DFT results

1. orthorhombic Ni4B3: HSEsol formation energy per atom -0.31 eV atom⁻¹; vs lab value: formation enthalpy -179.1 kJ/mol (orthorhombic, 298 K)
2. rocksalt lanthanum antimonide (space group #225): r2SCAN formation energy per atom -1.53 eV atom⁻¹; vs lab value: formation enthalpy -261.1 kJ/mol (300 K, direct-reaction isoperibol calorimetry)
3. AgGaTe2 (space group I-42d), on the r2SCAN+rVV10 structure: r2SCAN with spin-orbit coupling, by independent particles and with the shift to HSE06's gap, where absorption reaches 1 per μm calculated optical bandgap (Eg^opt) 1.19 eV; vs lab value: band gap 1.31 eV (chalcopyrite, 300 K, direct)
4. L12 ScPt3: PBEsol lattice parameter along the a axis 3.951 Å; vs lab value: a = 3.954 Å (Cu3Au type)
5. CrVO4-type indium vanadate: AM05 elastic stiffness c33 139 GPa, elastic stiffness c44 44.5 GPa, elastic stiffness c66 35.1 GPa
6. WAl4 (space group #8): r2SCAN+D4 lattice parameter along the a axis 5.226 Å, b 17.633 Å, unit-cell parameter c 5.182 Å, ∠(a, c) 99.69 °
7. orthorhombic dicobalt silicide: B3LYP formation energy per atom -0.08 eV atom⁻¹; vs lab value: formation enthalpy -115 kJ/mol (298 K)
8. tetragonal lead(II) tungstate: BLYP atomic volume 16.3 Å^3/atom; vs lab value: volume 14.89 Å³/atom (diffraction)
9. cadmium indium sulfide (space group #227), geometry: r2SCAN: HISS calculated minimum direct band gap 2.88 eV; vs lab value: smallest direct gap 2.47 eV (300 K, photovoltaic effect)
10. MoSi2-type OsAl2: HSE06 formation energy per atom -0.72 eV atom⁻¹
11. CdI2-type nickel ditelluride: OFR2 lattice parameter along the a axis 3.839 Å, unit-cell parameter c 5.242 Å; vs lab value: a = 3.86, c = 5.28 Å (C6)
12. epsilon-iron monosilicide: revPBE+D3 net magnetization 0.00 μ_B/atom; vs lab value: FeSi (phase not stated): saturation moment per atom 0.1 μB (5 K, disordered alloy, per Fe atom, magnetisation measurements)
13. CoTiO3 (space group R-3): revPBE+D3 (remark: D3 may have made this false) εs 30.0; vs lab value: static permittivity 19.5 (ceramic, microwave frequency)
14. cubic barium fluoride (space group #225): optB88-vdW lattice parameter along the a axis 6.196 Å; vs lab value: a = 6.2 Å (cubic, 300 K)
15. L10 FePt (space group P4/mmm): PBE net magnetization 1.65 μ_B/atom; vs lab value: net moment 1.7 μB/atom
16. TiAl3-type TaPd3: optB88-vdW lattice parameter along the a axis 3.924 Å, unit-cell parameter c 8.056 Å; vs lab value: a = 3.88, c = 7.978 Å (D022)
17. NaSc(SeO3)2 (space group #62): B3LYP calculated minimum direct band gap 5.82 eV; vs lab value: optical gap 5.5 eV (298 K, UV-vis diffuse reflectance)
18. sodium trititanate (space group #11), geometry: r2SCAN: r2SCAN+DMFT at 600 K, paramagnetic calculated Eg 4.90 eV; vs lab value: optical gap 3.7 eV (pristine, undoped, UV-vis diffuse reflectance)
19. fluorite-type lead difluoride: revPBE (remark: of the electrons alone, at long wavelengths) refraction index 1.79, birefringence 0.000; vs lab value: refractive index 1.7649 (cubic, single crystal, at 600 nm)
20. Tl4CdI6 (space group #128): SCAN atomic volume 38.0 Å^3/atom; vs lab value: volume 37.19 Å³/atom (293 K, diffraction)
21. Ti2CS (space group P63/mmc): LAK sound velocity, longitudinal 8.98 km/s, transverse sound velocity 5.52 km/s, ΘD 775 K; vs lab value: longitudinal speed of sound 8200 m/s (polycrystal), transverse speed of sound 5200 m/s (polycrystal), Debye temperature 611 K (211 MAX phase, calorimetric)
22. pyrite-type osmium diselenide: BEEF-vdW atomic volume 18.4 Å^3/atom; vs lab value: volume 17.52 Å³/atom (diffraction)
23. La3Si2 (space group #127): rev-vdW-DF2 atomic volume 27.4 Å^3/atom
24. CsCl-type ScIr: MS2 lattice parameter along the a axis 3.201 Å; vs lab value: a = 3.205 Å (CsCl type)